Simulation summary

| formula | symmetry | case | functional | remark | mean atomic volume [Å^3/atom] | measured |
|---|---|---|---|---|---|---|
| Al4As3P | Amm2 | - | PBE | - | 22.9 | - |
| CsLaO6Ti2 | P4/mmm | - | SevenNet-0 (machine-learned potential) | - | 12.8 | - |
| RuO2 | P42/mnm | -1.2% biaxial strain in the (001) plane | PBEsol | - | 10.1 | unstrained RuO2 (P42/mnm): volume = 10.46 Å³/atom (diffraction) |
| HZO | P-4m2 | biaxial ε∥ = -0.75%, (001) plane | PBEsol | - | 10.9 | - |
| Al8Cu2PtRu | C222 | - | MACE-MPA-0 (machine-learned potential) | - | 15.4 | - |
| Ge3S4Se2 | P-1 | - | PBE+D3(BJ) | - | 20.3 | - |
| CdHgSeTe | Pmm2 | - | r2SCAN | - | 32.3 | - |
| O4SiSn | P21 | - | PBE | - | 16.6 | - |
| Zn2SSe | R-3m | - | PBE | - | 18.0 | - |
| HfIn3N4 | Pm-3m | - | WC | - | 13.0 | - |
| iron | Fm-3m | biaxial ε∥ = +0.8%, (001) plane | PBEsol | doubtful | 9.9 | unstrained Fe (Im-3m): volume = 11.73 Å³/atom (diffraction) |
| S3TeZn4 | Cm | - | Stillinger-Weber (force field) | - | 22.2 | - |
| PtAg3 | Cmmm | - | PBEsol | - | 16.2 | - |
| SiGe | P3m1 | - | PET-OMat-S (machine-learned potential) | - | 22.0 | - |
| C8NbTa5V2 | P2/m | +1.5% [100] uniaxial strain | r2SCAN | - | 10.8 | - |
| CdMg3O6Zn2 | Cm | +3% [010] uniaxial strain | PBEsol | - | 12.6 | - |
| cubic BTO | - | - | PBE | - | 13.1 | volume = 12.89 Å³/atom (diffraction) |
| AgRu2Ta | Fm-3m | - | MACE-MPA-0 (machine-learned potential) | - | 15.7 | - |
| beta-bismuth monoiodide | C2/m | +0.75% [100] uniaxial strain | PBE+D3(BJ) | - | 39.5 | unstrained BiI (C2/m): volume = 39.78 Å³/atom (diffraction) |
| CoRh2O4 | Fd-3m | -2.25% biaxial strain in the (001) plane | PBE | - | 11.0 | - |
| SnZrO3 | Pm-3m | - | TPSS | - | 14.3 | - |
| Ca2MnO5V | Ima2 | - | PBE+U | - | 13.1 | - |
| rock-salt SiC | Fm-3m | - | PBEsol | - | 8.2 | SiC (R3m): volume = 10.35 Å³/atom (diffraction) |
| HfMoN4W2 | P-3m1 | - | PBE | - | 10.6 | - |
| Se4SnZr | I-4 | - | PBEsol | - | 30.1 | - |
| Bi2Zn3 | Pn-3m | at a pressure of 1.5 GPa | MACE-MPA-0 (machine-learned potential) | - | 27.3 | - |
| GeTe4Zr | Cmc21 | -1.2% [001] uniaxial strain | PET-MAD-S 1.6+D3(BJ) (machine-learned potential) | - | 29.4 | unstrained GeTe4Zr (Cmc21): volume = 29.04 Å³/atom (150 K, diffraction) |
| C2Ge2PbSi3 | P3m1 | - | r2SCAN+rVV10 | - | 16.4 | - |
| F3RbSn | Pm-3m | - | r2SCAN | - | 20.6 | F3RbSn (P21/c): volume = 20.64 Å³/atom (296 K, diffraction) |
| Al2Co2O9Sb2 | Pbam | - | PBE+U | - | 11.9 | - |
| Co2GeSi | P21 | +4.5% uniaxial strain along [100] | PBE | - | 11.9 | - |
| zincblende gallium arsenide | F-43m | biaxial ε∥ = -1%, (001) plane | MACE-MPA-0 (machine-learned potential) | - | 23.4 | unstrained GaAs (F-43m): volume = 22.59 Å³/atom (diffraction) |